DFT results

Calculations on MgZn2O3 [I-4m2] (uniaxial [001] strain of +1.5%) with DFT (PBEsol) yield a length of lattice vector a of 3.218 angstrom, a unit-cell edge length c of 13.71 angstrom, a density of 4.748 g/cm3, a mean distance to the closest neighbouring atom of 1.971 angstrom, a minimum first-shell distance around O of 1.967 angstrom and a first-shell O bond distance (max.) of 1.979 angstrom. Calculations on cubic trilithium bismuthide [Fm-3m] with r2SCAN meta-GGA yield a length of lattice vector a of 6.682 angstrom, a density of 5.116 g/cm3 and a mean distance to the closest neighbouring atom of 2.893 angstrom. Experimentally, it has a = 6.708 Å (powder, X-ray diffraction) and a density of 4.98 g/cm³ (cubic). With DFT (PBEsol), we obtain for potassium iodide [Fm-3m] a length of lattice vector a of 7.014 angstrom, a density of 3.195 g/cm3, a mean distance to the closest neighbouring atom of 3.507 angstrom and an average distance from I to its 6 nearest neighbors of 3.507 angstrom. As measured, it has a = 7.05 Å (298 K) and a density of 3.126 g/cm³ (B1). Calculations on wurtzite AlN [P63mc] with DFT (PBEsol) yield a length of lattice vector a of 3.113 angstrom, a unit-cell edge length c of 4.982 angstrom, a density of 3.256 g/cm3, a mean distance to the closest neighbouring atom of 1.891 angstrom, a minimum first-shell distance around Al of 1.891 angstrom and a first-shell Al bond distance (max.) of 1.903 angstrom. In the lab, it shows a = 3.112 Å (wurtzite, 300 K) and a density of 3.3 g/cm³ (ceramic, 99% purity). With DFT (PBEsol), we obtain for Li2MgPb [Fm-3m] a length of lattice vector a of 6.739 angstrom, a density of 5.325 g/cm3 and a mean distance to the closest neighbouring atom of 2.918 angstrom. Experiment gives it a = 6.822 Å (diffraction). Calculations on Ti2AlC MAX phase [P63/mmc] with DFT (PBEsol) yield a length of lattice vector a of 3.038 angstrom, a unit-cell edge length c of 13.64 angstrom, a density of 4.105 g/cm3, a mean distance to the closest neighbouring atom of 2.285 angstrom, a minimum first-shell distance around Al of 2.872 angstrom and a first-shell Al bond distance (max.) of 3.038 angstrom. When it is measured, a = 3.06, c = 13.647 Å (powder XRD) and the density is 4 g/cm³ (polycrystal, 298 K). Calculations on TaVN [P4/nmm] with DFT (PBEsol) yield a length of lattice vector a of 3.043 angstrom, a unit-cell edge length c of 7.355 angstrom, a density of 11.99 g/cm3 and a mean distance to the closest neighbouring atom of 2.104 angstrom. With DFT (PBEsol), we obtain for wurtzite CdS [P63mc] a length of lattice vector a of 4.118 angstrom, a unit-cell edge length c of 6.703 angstrom, a density of 4.874 g/cm3 and a mean distance to the closest neighbouring atom of 2.518 angstrom. In experiments on it, a = 4.137, c = 6.717 Å (wurtzite) and the density is 4.82 g/cm³ (300 K).